{"formula": "Ba4O12TaTi3", "sg": "#123", "case": "(110) surface", "xc": "r2SCAN", "work function Φ [eV]": 1.83}
{"formula": "LuFe3", "sg": "R-3m", "case": "(0001) surface", "xc": "r2SCAN", "work function Φ [eV]": 3.09}
{"formula": "NiTe2", "sg": "#166", "case": "(0001) surface, no spin", "xc": "r2SCAN+rVV10", "work function Φ [eV]": 4.62, "experiment": "NiTe2 (P-3m1): work function = 4.5 eV (single crystal, (0001) face, 300 K, low-energy cutoff in two-photon photoemission)"}
{"formula": "Sc2Mn3Ni", "sg": "R-3m", "case": "(20-25) surface", "xc": "r2SCAN", "work function Φ [eV]": 3.63}
{"formula": "Ir2PtZr", "sg": "#123", "case": "(212) surface", "xc": "r2SCAN", "work function Φ [eV]": 4.52}
{"formula": "MoTi", "sg": "#221", "case": "(310) surface", "xc": "r2SCAN", "work function Φ [eV]": 3.72}
{"formula": "Heusler Pd2SnTi", "sg": "#225", "case": "(110) surface", "xc": "r2SCAN", "work function Φ [eV]": 4.43}
{"formula": "CTi8", "sg": "#225", "case": "(111) surface", "xc": "r2SCAN", "work function Φ [eV]": 4.04}
{"formula": "CoIr", "sg": "#194", "case": "(10-10) surface", "xc": "r2SCAN", "work function Φ [eV]": 5.07}
{"formula": "Al4SiW2", "sg": "#10", "case": "(20-1) surface", "xc": "r2SCAN", "work function Φ [eV]": 3.76}
{"formula": "B4W", "sg": "#71", "case": "(110) surface", "xc": "r2SCAN", "work function Φ [eV]": 5.17}
{"formula": "TiMn2C", "sg": "I4/mmm", "case": "(110) surface", "xc": "r2SCAN", "work function Φ [eV]": 4.43}
{"formula": "FeMn3Sc2", "sg": "#63", "case": "(110) surface", "xc": "r2SCAN", "work function Φ [eV]": 3.43}
{"formula": "HfOs", "sg": "Pm-3m", "case": "(210) surface", "xc": "r2SCAN", "work function Φ [eV]": 3.99}
{"formula": "TiMoAl6", "sg": "P4/mmm", "case": "(112) surface", "xc": "r2SCAN", "work function Φ [eV]": 4.36}
{"formula": "CoCr2P3", "sg": "#62", "case": "(101) surface", "xc": "r2SCAN", "work function Φ [eV]": 4.77}
{"formula": "MnPd2", "sg": "#123", "case": "(110) surface", "xc": "r2SCAN", "work function Φ [eV]": 4.53}
{"formula": "LuRu", "sg": "#221", "case": "(111) surface", "xc": "r2SCAN", "work function Φ [eV]": 3.72}
{"formula": "KNa2CdBiO", "sg": "Cmcm", "case": "(001) surface", "xc": "r2SCAN+rVV10", "work function Φ [eV]": 2.83}
{"formula": "Co2Rh", "sg": "Pnma", "case": "(100) surface", "xc": "r2SCAN", "work function Φ [eV]": 4.67}
{"formula": "O2ScSn", "sg": "#166", "case": "(01-12) surface", "xc": "r2SCAN", "work function Φ [eV]": 3.83}
{"formula": "Bi2Sb2Se4Sn", "sg": "#164", "case": "(01-13) surface", "xc": "r2SCAN+rVV10", "work function Φ [eV]": 4.30}
{"formula": "C14 Fe2W", "case": "(10-10) surface", "xc": "r2SCAN", "work function Φ [eV]": 4.51}
{"formula": "CsCl-type AuMg", "case": "(221) surface", "xc": "r2SCAN", "work function Φ [eV]": 3.91}